Calculations on a neutral Hf vacancy in Hf2ZrTiO8 (I-42m) (24-atom cell) with GGA-PBE yield a mean outward NN displacement Δr around the defect of 0.352 Å and a maximum host-atom displacement of 0.460 Å.
Calculations on AlInSc<sub>2</sub>N<sub>4</sub> (C2/m) with GGA-PBE yield a cell length a of 10.35 Å, a unit-cell parameter b of 3.179 Å and a lattice constant c of 5.527 Å.
Calculations on the (001) rock-salt zirconium(III) nitride surface (9.1 Å film) with GGA-PBE yield an electronic density of states near the Fermi level (within about 0.2 eV) of 0.443 states/eV per atom.
Calculations on the point defect Ni<sub>Cu</sub> in cuprite (dicopper oxide) (1 in 16) with GGA-PBEsol yield a theoretical E<sub>gap</sub> (HOMO-LUMO) of 0.000 eV.
Calculations on the point defect V<sub>Mg</sub><sup>0</sup> (site 2 of 3) in Zn<sub>4</sub>Mg<sub>3</sub>O<sub>7</sub> (R3m) (42-atom cell, from the pure elements) with SevenNet-0+D3(BJ) (machine-learned potential) yield a ΔE<sub>f</sub> of 8.46 eV.
Calculations on a (100) slab of LaCuOS (lanthanum copper oxysulfide) (P4/nmm) (6.0 Å film) with GGA-PBE yield a surface energy γ of 0.74 J m-2.
With DFT-LDA, we obtain for the point defect Hf<sub>Ta</sub> (site 2 of 2) in Nb<sub>4</sub>Ta<sub>2</sub>C<sub>3</sub> (Cm) (1 in 6) a cell length a of 11.22 Å, a unit-cell parameter b of 3.092 Å, a lattice constant c of 7.272 Å, a mean distance between the dopant and its 3 nearest neighbours of 2.224 Å and a volume change per atom of 0.745 %.
Calculations on a (0001) thin film of SnMg<sub>3</sub> (about 10 Å thick, with In for the outermost Mg) with GGA-PBE yield a work function Φ of 3.74 eV.
Calculations on the point defect C<sub>N</sub> in AlN (aluminium nitride) (6.25% C) with r2SCAN meta-GGA yield a cell spin magnetic moment of 0.999 μ_B and a maximum atom-resolved spin moment of 0.315 μ_B.
Calculations on the point defect H<sub>i</sub><sup>0</sup> in NaCl-type hafnium(IV) carbide (32-atom cell) with GGA-PBE yield a maximum host-atom displacement of 0.084 Å.
Calculations on a (110) thin film of SiS<sub>2</sub> (silicon(IV) sulfide) (about 10 Å thick, with O for the outermost S) with DFT-LDA yield a valence band maximum below the vacuum level of 7.39 eV.
Calculations on the (101) TlSe-type thallium indium telluride surface (I4/mcm) (5.4 Å film) with PW91 yield an E<sub>vac</sub> − E<sub>CBM</sub> of 3.84 eV.
With r2SCAN meta-GGA, we obtain for the point defect Lu<sub>Sc</sub> in Ni<sub>2</sub>Sc (Fd-3m) (1 in 8) (remark: doubtful: it includes the strain energy of another functional's geometry) a ΔE<sub>sub</sub> of 0.11 eV.
With optB88-vdW, we obtain for the (100) NiCoSi<sub>4</sub> surface (C2/m) (12.4 Å film) an electronic density of states near the Fermi level (within about 0.2 eV) of 0.270 states/eV per atom.
With PBEsol+D3(BJ), we obtain for GaIn<sub>2</sub>Al<sub>3</sub>P<sub>3</sub>As<sub>3</sub> (Cm) a harmonic average of the effective mass of holes over crystal directions of 0.204 m₀.
With PW91, we obtain for NiH (Fm-3m) a Fermi velocity averaged over the Fermi surface of 4.095 10⁵ m/s.
With DFT-LDA, we obtain for a sheet of 1T-PtS2 (P-3m1) (1 layer) an E<sub>vac</sub> − E<sub>CBM</sub> of 4.86 eV.
With MACE-MPA-0 (machine-learned potential), we obtain for the (10-10) VPtSi surface (P6<sub>3</sub>/mmc) (7.3 Å film) a surface energy γ of 1.58 J m-2.
Calculations on the point defect V<sub>Si</sub><sup>0</sup> in Zr<sub>3</sub>SiO<sub>8</sub> (P-43m) (48-atom cell) with GGA-PBEsol yield a cell spin magnetic moment of 4.001 μ_B and a maximum atom-resolved spin moment of 0.496 μ_B.
Calculations on GaBi<sub>2</sub>ScO<sub>6</sub> (R3) with GGA-PBEsol yield a cell length a of 5.616 Å and a lattice constant c of 14.02 Å.
Calculations on the point defect V<sub>Zn</sub><sup>0</sup> (site 2 of 3) in Zn<sub>5</sub>MgO<sub>6</sub> (R3) (24-atom cell) with PBE+D3(BJ) (remark: doubtful: the moment doesn't fit the electron count, so bands are partly filled on this k-mesh) yield a cell spin magnetic moment of 1.737 μ_B and a maximum atom-resolved spin moment of 0.210 μ_B.
With GGA-PBEsol, we obtain for the point defect P<sub>Si</sub> in Si (elemental silicon) (R-3m) (under -2% of biaxial strain in the (111) plane, 3.12% P) a theoretical largest energy gap near the Fermi level of 0.207 eV and a theoretical E<sub>gap</sub> (HOMO-LUMO) of 0.000 eV. Experiment gives undoped Si (phase not stated) a band gap of 1.17 eV (indirect, X valley).
With GGA-PBEsol, we obtain for Si substituting for Ga in GaAl2N3 (Cmc21) (1 in 4) a theoretical largest energy gap near the Fermi level of 3.307 eV and a theoretical E<sub>gap</sub> (HOMO-LUMO) of 0.000 eV. Measurements on GaAl2N3 (alloy, P63mc) find a band gap of 4.87 eV (film, optical transmittance and reflectance).
Calculations on a (001) thin film of SrH<sub>2</sub> (strontium dihydride) (about 14 Å thick, with Cl for the outermost H) with GGA-PBE yield a theoretical direct band gap of 3.513 eV.
With GGA-PBE, we obtain for a two-dimensional crystal of Ta<sub>4</sub>Se<sub>5</sub>S<sub>3</sub> a work function Φ of 5.53 eV.
With optB86b-vdW, we obtain for Na3MnCAsO7 (P21/m) (remark: doubtful) a harmonic average of the effective mass of holes over crystal directions of 1.994 m₀.
With GGA-PBEsol, we obtain for the (010) surface of Ta2O5 (Cmmm) (6.5 Å film) a surface energy γ of 0.79 J m-2.
Calculations on Ni<sub>3</sub>Pt<sub>2</sub>PdGe<sub>2</sub>Si (Pm) with PET-OMat-S (machine-learned potential) yield a modulus of rigidity (Hill average) of 42.67 GPa, a modulus of elasticity (Hill average) of 118.2 GPa, a highest Γ-point phonon frequency of the simulation cell of 413.0 cm⁻¹, an alloy formation enthalpy from the Pm parent compounds Pt<sub>3</sub>Ni<sub>3</sub>Ge<sub>2</sub>Si and Pd<sub>3</sub>Ni<sub>3</sub>Ge<sub>2</sub>Si of -12.50 meV/atom, a Poisson's ratio (Voigt–Reuss–Hill average) of 0.385 and an isotropic aggregate V<sub>P</sub> of 4.486 km s⁻¹.
Calculations on the (110) TiHf<sub>3</sub>C<sub>2</sub>N<sub>2</sub> surface (P4mm) (9.1 Å film) with r2SCAN meta-GGA yield a work function Φ of 2.90 eV.
Calculations on the (001) surface of Ru3Ga4 (C2/m) (4.8 Å film) with r2SCAN meta-GGA (remark: doubtful: it includes the strain energy of another functional's geometry) yield a surface energy γ of 1.49 J m-2.
Calculations on the point defect In<sub>Pb</sub> in tetragonal lead titanium oxide (P4mm) (1 in 6) with GGA-PBEsol yield a cell spin magnetic moment of 1 μ_B and a maximum atom-resolved spin moment of 0.172 μ_B.
Calculations on a two-dimensional crystal of Mo<sub>2</sub>S<sub>3</sub>Se (Cm) (1 layer) with GGA-PBE yield a theoretical direct band gap of 1.649 eV.